| formula | symmetry | experiment | method | average volume per atom [Å³/atom] |
|---|---|---|---|---|
| RbNiUS4 | P21/m | - | DFT-r2SCAN | 23.9 |
| TaPd8Zn2 | C2/m | - | DFT-r2SCAN | 14.8 |
| Pb6B10O21 | P-1 | volume = 12.25 Å³/atom (diffraction) | DFT-r2SCAN | 12.4 |
| K2Ag2ThS4 | C2/m | - | r²SCAN+rVV10 | 24.7 |
| Mn5As4 | Cmc21 | - | DFT-r2SCAN | 17.3 |
| SmAuPb | P63/mmc | - | DFT-r2SCAN | 25.5 |
| Ba3Fe2ScO9 | P-3m1 | - | r²SCAN+U | 12.8 |
| La3Rh2B2P3 | I4/mmm | - | DFT-r2SCAN | 19.5 |
| ordered Ba0.5Ca0.5CoF4 | P-1 | - | r²SCAN+U | 14.7 |
| Cd3(BO3)(PO4) | Pna21 | - | DFT-r2SCAN | 12.5 |
| C7H4Ag3O5P | P21/c | - | r²SCAN+rVV10 | 10.9 |
| RbTlIn2Br8 | I-4 | - | r²SCAN+rVV10 | 35.6 |
| KBaAsS4 | P21/m | - | r²SCAN+rVV10 | 28.1 |
| SrPbTeO6 | P-31c | - | DFT-r2SCAN | 15.2 |
| HfTi2Ni3PdAs4 | Pm | - | DFT-r2SCAN | 15.4 |
| La3PtGa3 | Imm2 | - | DFT-r2SCAN | 26.1 |
| Sc2FeRu5Si2 | P4/mbm | - | DFT-r2SCAN | 14.7 |
| C8H11FeO5 | P21/m | - | r²SCAN+rVV10 | 8.6 |
| C12H11Cl2N5O2 | P-1 | - | r²SCAN+rVV10 | 10.5 |
| CeMnInCl6 | P-31c | - | r²SCAN+U+rVV10 | 30.3 |
| HfTi5In7 | Imm2 | - | DFT-r2SCAN | 21.3 |
| Ba2MgAg6In | C2/m | - | DFT-r2SCAN | 27.2 |
| ZnNpF6 | Fm-3m | - | DFT-r2SCAN | 18.3 |
| Y2CoPt3Al4 | P-4m2 | - | DFT-r2SCAN | 17.9 |